Calculated properties

1. MgZrN₂ in R3̄m, rhombohedral: hybrid DFT (HSE06) computed minimum direct band gap 3.199 eV
2. rock-salt CsCl in Fm-3m, (001) surface, 10.6 Å film: rVV10 computed minimum direct band gap 4.342 eV [observed: bulk CsCl (Pm-3m): band gap = 8.3 eV]
3. In₂O₃ in C2/m, monoclinic, (100) surface, 17.4 Å slab: WC computed minimum direct band gap 0.749 eV [observed: bulk In2O3 (cubic bixbyite, Ia-3): band gap = 2.9 eV]
4. Ga₃P₂As in P3m1, trigonal, (112̄0) surface, 5.8 Å slab: HSE06@PBE computed minimum direct band gap 1.268 eV
5. HfZrSe₄ in C2/m, monoclinic: DFT (PBE) (remark: doubtful: the gap is so narrow that the bands may be crossed or inverted) computed minimum direct band gap 0.119 eV
6. KMgBi, (100) slab, roughly 7 angstroms thick, using the ordered phase's crystallographic axes: hybrid DFT (HSE06) computed minimum direct band gap 0.833 eV
7. hexagonal WO3 in P6/mmm, (11-20) surface, 8.7 Å film: DFT (r2SCAN) computed minimum direct band gap 1.144 eV [observed: bulk WO3 (P21/c): smallest direct gap = 3.5 eV (direct optical gap, photoelectrochemical)]
8. PbSnSe₂ in R3̄m, rhombohedral, (112̄0) surface, 8.5 Å slab: DFT (PBE) computed minimum direct band gap 0.854 eV
9. CdI2-type MgCl₂, nanosheet, number of layers: 1: PBE0@PBE computed minimum direct band gap 8.192 eV [observed: bulk MgCl2 (R-3m): band gap = 9.2 eV]
10. rhombohedral BN, nanosheet, thickness of 3 layers: HSE06@PBE computed minimum direct band gap 5.804 eV [observed: BN (hexagonal (layered), P63/mmc): smallest direct gap = 6.42 eV (film, 300 K, photocurrent excitation spectroscopy)]
11. YSc₃InN₅ in Imm2, orthorhombic, (010) surface, 9.2 Å slab: optB88-vdW computed minimum direct band gap 0.838 eV
12. wurtzite HgSe in P63mc, (11-20) surface, 10.9 Å film: DFT (r2SCAN) computed minimum direct band gap 0.782 eV [observed: bulk HgSe (F-43m): band gap = 0.0 eV (zero-gap material)]